Simulation summary

InGaN2 in P3m1 | MACE-MPA-0 (machine-learned potential) | V/N: 13.9 A^3/atom
perovskite lutetium chromite | PET-OMat-S (machine-learned potential) (remark: not the ground state) | V/N: 11.0 A^3/atom
Y3AlN4 in P3m1 | PBEsol | V/N: 15.8 A^3/atom
defect chalcopyrite cadmium gallium selenide | LDA | V/N: 24.6 A^3/atom; vs experimental value: volume = 25.28 Å³/atom (diffraction)
monoclinic ordered Ga0.5Al0.5P in Cm, -0.8% biaxial strain parallel to (001) | GFN1-xTB (tight binding) | V/N: 21.7 A^3/atom
MnV2O6 in C2/m, at 8 GPa | PBE | V/N: 10.6 A^3/atom
orthorhombic ordered Zn0.5Cd0.5B2H8 in Cmm2 | PET-OMat-S (machine-learned potential) | V/N: 9.1 A^3/atom
rhombohedral InAgAsI in R3m, -4.5% biaxial strain parallel to (11-20) | LDA | V/N: 28.4 A^3/atom
trigonal ordered Cd0.5Zn0.5S0.5Se0.5 in P3m1, +3.6% uniaxial deformation along [0001] | PET-OMAD-S (machine-learned potential) | V/N: 23.8 A^3/atom
Sn2Ge5Si in C2 | PBEsol | V/N: 25.1 A^3/atom
cubic Sn2Au in Fm-3m | PBEsol | V/N: 24.8 A^3/atom; vs experimental value: Sn2Au (Pbca): volume = 23.72 Å³/atom (diffraction)
thortveitite-type indium disilicate, under 3 GPa | PBEsol | V/N: 11.8 A^3/atom; vs experimental value: In2Si2O7 (C2/m) at ambient pressure: volume = 11.89 Å³/atom (300 K, diffraction)
B2NP in Amm2 | r²SCAN+D3(BJ) | V/N: 12.5 A^3/atom
orthorhombic Zr3CN2 in Immm | CHGNet 0.3.0 (machine-learned potential) | V/N: 12.5 A^3/atom
tetragonal ordered Sr2Mo0.5W0.5CrO6 in I4/mmm | MACE-MPA-0 (machine-learned potential) (remark: not the ground state) | V/N: 12.9 A^3/atom
monoclinic Sn3FeO2F10 in C2/m | PBE+U | V/N: 13.5 A^3/atom
delafossite copper indium oxide | PW91 | V/N: 14.2 A^3/atom; vs experimental value: volume = 13.60 Å³/atom (diffraction)
rhombohedral SrPbF2I2 in R-3m | PBE+D3 | V/N: 30.1 A^3/atom
Eu12Rh6Pb in Im-3 | PBE+U | V/N: 30.6 A^3/atom
orthorhombic B3P2As in Imm2 | rev-vdW-DF2 | V/N: 12.4 A^3/atom
orthorhombic VZnNaO4 in Cmcm | PET-OMat-S (machine-learned potential) | V/N: 12.6 A^3/atom
brookite titanium dioxide | rigid-ion Morse (force field) | V/N: 10.8 A^3/atom; vs experimental value: volume = 10.72 Å³/atom (diffraction)
orthorhombic VTi2WO8 in C222, +2.4% uniaxial deformation along [010] | PBEsol | V/N: 11.5 A^3/atom
tetragonal Ni2Pt7Co3Fe2 in P4mm | SevenNet-0 (machine-learned potential) | V/N: 13.5 A^3/atom
trigonal In2GaP2Bi in P3m1 | PBEsol | V/N: 27.3 A^3/atom
orthorhombic NiPdPtFe in Pmmm, +0.75% biaxial strain parallel to (010) | EAM (force field) | V/N: 12.9 A^3/atom
hexagonal Cr3C2N in P-62m, +0.8% biaxial strain parallel to (0001) | PET-MAD-S 1.6 (machine-learned potential) | V/N: 8.2 A^3/atom
tetragonal VTaCN in P4/mmm | PBEsol | V/N: 9.8 A^3/atom
hexagonal iron(II) selenide (FeSe) in P63mc | LDA | V/N: 15.3 A^3/atom; vs experimental value: FeSe (P4/nmm): volume = 19.65 Å³/atom (293 K, diffraction)
orthorhombic zirconium dioxide (ZrO2) in Pnma | rigid-ion Morse (force field) | V/N: 22.0 A^3/atom; vs experimental value: ZrO2 (P21/c): volume = 11.70 Å³/atom (diffraction)
rhombohedral Ba3AsPO8 in R3m, +4.5% uniaxial deformation along [0001] | PBE | V/N: 16.2 A^3/atom
FeSb2 in Pnnm | PBEsol | V/N: 19.3 A^3/atom; vs experimental value: volume = 20.32 Å³/atom (diffraction)